DFT results

When CaRuO3 (Pnma) is calculated with HSEsol, the net spin moment is 0.40 μB/atom.
When Co substituting for Ni (12-fold site) in CeNi9Si2 (I41/amd) (1 in 18) is calculated with r2SCAN, the a-axis lattice constant is 9.704 Å, the c-axis length is 6.111 Å, the avg. dopant–NN distance (12 neighbors) is 2.561 Å and the ΔV/V (per-atom volumes) is -0.263 %.
When As substituting for Se in IrPS3Se (P-1) (1 in 6) is calculated with r2SCAN+D3(BJ), the ΔE_sub is 1.02 eV.
We ran PBEsol on a (101) slab of U2SbN2 (I4/mmm) (d_slab = 3.6 Å) and found that its density of states within about 0.2 eV of the Fermi energy is 2.247 states/eV per atom, its spin polarisation in the vicinity of the Fermi level is 99.43 % and its largest single-site spin moment (m_max) is 1.175 μB.
When a neutral aluminum vacancy in Sn2Al3CoZr3 (P31m) (supercell of 27 atoms) is calculated with LDA (remark: doubtful: the cells may be in different spin or electronic states, so their differences needn't come from the stated change), the density of states within about 0.4 eV of the Fermi energy is 0.702 states/eV per atom.
When HNiOF (R3m) is calculated with r2SCAN, the largest single-site spin moment (m_max) is 1.701 μB.
We ran r2SCAN on a neutral Ga-on-Ir antisite in HfIrGa5 (P4/mmm) (28-atom cell, from the pure elements) and found that its defect formation enthalpy ΔH_f is 3.04 eV.
We ran HSE06 on bromine substituting for phosphorus in zinc-blende BP (1 out of 27) (remark: doubtful: the moment doesn't fit the electron count, so bands are partly filled on this k-mesh) and found that its computed largest spacing between adjacent energy levels near the Fermi level is 0.987 eV, its computed E_LUMO − E_HOMO is 0.000 eV, its total spin moment per cell is 0.750 μB and its largest single-site spin moment (m_max) is 0.033 μB. In experiments on undoped BP (F-43m), the band gap is 2.0 eV (300 K).
When TaSr2NO3 (Cmcm) is calculated with PBEsol (remark: doubtful), the ε_∞ (isotropic average) is 5.770 and the n_∞ (orientational average) is 2.402.
We ran r2SCAN0 on RbTbS2 (R-3m) (remark: doubtful: the k-points may have missed a band edge, or a crossing of bands) and found that its computed largest spacing between adjacent energy levels near the Fermi level is 4.832 eV and its computed E_LUMO − E_HOMO is 4.832 eV.
When a neutral germanium vacancy (site 4 of 8) in RuMo2TaGe8 (Pm) (supercell of 24 atoms) is calculated with HSE06, the density of states within about 0.4 eV of the Fermi energy is 0.298 states/eV per atom.
When Mo3TiGe8 (Pm) is calculated with r2SCAN, the computed band gap is 0.00 eV.